Calculated properties

Task: estimate the PET-OMat-S (machine-learned potential) result for SrAl2S4 (#97) ((110)-plane biaxial strain: -0.8%).
Answer: volume 23.8 Å³ per atom

Task: estimate the PET-OMat-S (machine-learned potential) result for La2O3 (#167).
Answer: volume 17.9 Å³ per atom
As measured, La2O3 (Ia-3) has a volume of 18.62 Å³/atom (diffraction).

Task: estimate the LDA result for AlHCl (#139).
Answer: volume 19.8 Å³ per atom

Q: What does optPBE-vdW give for YSc2InN4 (#25) ((010)-plane biaxial strain: -1%)?
A: The volume is 12.7 Å³ per atom.

Task: estimate the HISS result for FeAs2 (#140).
Answer: volume 13.4 Å³ per atom
As measured, FeAs2 (Pnnm) has a volume of 15.24 Å³/atom (diffraction).

Task: estimate the SevenNet-0 (machine-learned potential) result for BiSbS2O6F2 (#6).
Answer: volume 17.6 Å³ per atom

Q: What does EAM (force field) give for TiFe4Pd (F-43m)?
A: The volume is 13.1 Å³ per atom.

Q: What does r²SCAN give for Al2Ga3N4P (Imm2)?
A: The volume is 12.5 Å³ per atom.

Task: estimate the HSE06 result for Ca2VO3 (#71) (under uniaxial strain of -1.6% in the [010] direction).
Answer: volume 12.2 Å³ per atom

Q: What does SevenNet-l3i5 (machine-learned potential) give for MnGaAl (#131)?
A: The volume is 15.9 Å³ per atom.

Task: estimate the PBEsol+D3 result for Zn2SeTe (#122).
Answer: volume 24.2 Å³ per atom

Task: estimate the PBEsol result for Ag2SnSTe2 (#36).
Answer: volume 29.1 Å³ per atom

Task: estimate the r²SCAN result for Zn2SnSiAs4 (I-42m).
Answer: volume 23.2 Å³ per atom

Q: What does PBEsol give for ScPt2In (#123)?
A: The volume is 17.3 Å³ per atom.

Task: estimate the PBEsol result for LaGeN2F (#63).
Answer: volume 15.3 Å³ per atom

Task: estimate the r²SCAN+D3(BJ)-ATM result for Lu3O4Br (P4/mmm).
Answer: volume 16.0 Å³ per atom

Q: What does r²SCAN+D4 give for Al3BN4 (#215) ((110)-plane biaxial strain: +0.5%)?
A: The volume is 9.2 Å³ per atom.

Q: What does MACE-MPA-0 (machine-learned potential) give for In5N4Sb (#160)?
A: The volume is 20.4 Å³ per atom.

Task: estimate the MACE-MPA-0 (machine-learned potential) result for ZrTiNi4Si4 (#65).
Answer: volume 13.4 Å³ per atom

Q: What does PBEsol give for InGaAsSb (#31)?
A: The volume is 28.2 Å³ per atom.

Task: estimate the r²SCAN result for TiPt2 (#71).
Answer: volume 15.2 Å³ per atom

Task: estimate the PET-OMat-S (machine-learned potential) result for Si5C2Ge3 (#8).
Answer: volume 16.3 Å³ per atom

Q: What does SOGGA give for MnPd2In (Fm-3m)?
A: The volume is 15.5 Å³ per atom.

Q: What does GFN1-xTB (tight binding) give for cubic GaP?
A: The volume is 22.5 Å³ per atom.
Measurements on GaP (F-43m) find a volume of 20.24 Å³/atom (diffraction).

Q: What does HSE06+D3 give for YHAt2 (#194)?
A: The volume is 28.6 Å³ per atom.

Q: What does r²SCAN give for InAl3Sb4 (#215) (at 3 gigapascals)?
A: The volume is 29.3 Å³ per atom.

Q: What does PBEsol give for La3AlO (#221)?
A: The volume is 24.6 Å³ per atom.

Q: What does PBEsol give for As2S5 (#43)?
A: The volume is 27.2 Å³ per atom.

Task: estimate the SCAN+rVV10 result for rutile MoO2 (#136).
Answer: volume 11.4 Å³ per atom
When it is measured, the volume is 11.02 Å³/atom (diffraction).

Task: estimate the LDA result for TaV2C2 (#166).
Answer: volume 10.7 Å³ per atom

Q: What does HSE06 give for YNi2In4 (I4/mmm)?
A: The volume is 19.6 Å³ per atom.

Q: What does SevenNet-l3i5 (machine-learned potential) give for La2PtAgZn4 (Amm2)?
A: The volume is 20.6 Å³ per atom.